DFT results

crystal; space group; case; theory; remark; result; lab value
Fe2SbAsS2; P-1; (010) surface plane, 16.1 Å slab; DFT-PBEsol; doubtful; work function 4.65 eV; -
Mg3Zn2O5; -; (100) film, about 13 Å thick ({211} on the underlying cubic axes); DFT (r2SCAN); -; theoretical band gap 0.00 eV; -
cuprite (Cu2O); -; (111) surface plane, 12.2 Å slab; DFT-PBE; -; ionization potential 4.78 eV; ionisation energy = 5.78 eV ((111) face, 90 K, 6 eV laser photoemission)
KAgBr2 (potassium silver bromide); P-3m1; neutral bromine vacancy, supercell of 36 atoms; DFT-PBEsol; -; "mean outward shift of the defect site's first shell of neighbours 0.054 Å; largest shift of a host atom 0.101 Å"; -
ZrSn3Se8 (zirconium tin selenide); P-3m1; nanosheet, number of layers: 2; r2SCAN+D3(BJ); -; electron affinity 5.80 eV; -
PbSeO3; P2_1/m; (001) surface plane, 19.2 Å slab; DFT (LDA); doubtful: it includes the strain energy of another functional's geometry; surface energy 0.22 J/m2; -
TiHf2S6 (titanium hafnium sulfide); -; nanosheet; DFT-PBEsol; -; ionization potential 6.08 eV; -
HfTiO4 (hafnium titanium oxide); P2_1/m; (010) surface plane, 3.8 Å slab; DFT (r2SCAN); -; ionization potential 7.94 eV; -
Al4AsP3O16; I-4; -; MACE-MPA-0 (machine-learned potential); -; elastic Debye temperature 404.6 K; -
TaNb2N3 (tantalum niobium nitride); -; (10-10) surface slab, ~7 Å thick ({11-20} of the parent hexagonal lattice), outermost N replaced by C; DFT-PBE; -; work function 4.17 eV; -
SiGe; P3m1; neutral interstitial germanium, supercell of 32 atoms; DFT-PBEsol; doubtful; "net spin moment of the cell 0.427 μB; largest spin moment on one atom 0.036 μB"; -
PtPdSi (platinum palladium silicide); C2/m; -; SevenNet-l3i5 (machine-learned potential); doubtful; lowest optical phonon at the zone centre (negative if imaginary) 81.12 cm⁻¹; -